PET-OMat-S (machine-learned potential) predicts that ordered Ga0.5Al0.5Sb (P-4m2) has a bulk modulus of 48 GPa.
PET-MAD-S 1.6 (machine-learned potential) predicts that CsNaS (P4/nmm) (external pressure of 1.5 GPa) has a direction-averaged lattice contribution to the thermal conductivity at 300 K of 2.279 W/mK, a basal-plane (⊥ c) lattice thermal conductivity at T = 300 K of 2.436 W/mK, a c-axis component of the lattice thermal conductivity tensor at 300 K of 1.965 W/mK and an isotropic average of the lattice thermal conductivity tensor at 300 K in the absence of isotopic disorder of 2.282 W/mK.
HSE06@PBE gives MgZnO2 (P-4m2) (+0.8% biaxial strain in the (100) plane) a computed band gap of 3.67 eV. When Mg0.5Zn0.5O (alloy) is measured, the band gap is 4.5 eV (film).
PET-MAD-S 1.6 (machine-learned potential) gives rutile GeO2 (P42/mnm) (at 6 GPa) an average volume per atom of 9.1 Å³ per atom. In the lab, GeO2 (P42/mnm) at ambient pressure shows a volume of 9.21 Å³/atom (diffraction).